Computed values

With r2SCAN, we obtain for Sn2Ni3Cu3 [Fmmm] a cell volume per atom of 13.2 Å³ per atom.

Calculations on Rb2ZrCl4Br2 [I4/mmm] with r2SCAN (remark: doubtful) yield a hole effective mass (harmonic mean over directions) of 1.432 m0.

Calculations on Li2KRbSe2 [P4mm] (-3% biaxial strain in the (110) plane) with DD-RSH-CAM yield a theoretical band gap of 4.52 eV.

Calculations on HfAuAgLi2S4 [I222] with PBEsol (remark: without LO-TO splitting) yield a highest-frequency Γ mode without LO–TO splitting of 388 cm-1.

Calculations on BaCu4P2 [Cmmm] with r2SCAN yield a lowest optical-branch frequency at the BZ center (negative for an imaginary mode) of 71.00 cm-1.

Calculations on BGa2As2Sb [P3m1] with HSE06 yield a theoretical smallest direct gap of 1.506 eV.

With LDA, we obtain for BiCuO2 [P63/mmc] (remark: without LO-TO splitting) a highest-frequency Γ mode without LO–TO splitting of 719 cm-1.

Calculations on CdY4Se7 [Cm] (on the lattice of MgY4Se7) with PBEsol (remark: doubtful) yield a total (electronic + ionic) dielectric constant of 20.1.

Calculations on Be2HgCd2Te5 [R3m] with SevenNet-0+D3(BJ) (machine-learned potential) yield a lowest optical-branch frequency at the BZ center (negative for an imaginary mode) of 11.48 cm-1.

Calculations on ZnPt3 [Cmmm] with r2SCAN-L yield a cell volume per atom of 15.2 Å³ per atom. In the lab, ZnPt3 (Pm-3m) shows a volume of 14.75 Å³/atom (diffraction).

Calculations on NiCuAg3 [Cm] (at 4 GPa) with PBEsol yield a lowest optical-branch frequency at the BZ center (negative for an imaginary mode) of 114.3 cm-1.

Calculations on L12 Pt3V with LDA yield a cell volume per atom of 14.3 Å³ per atom. In experiments on it, the volume is 14.59 Å³/atom (diffraction).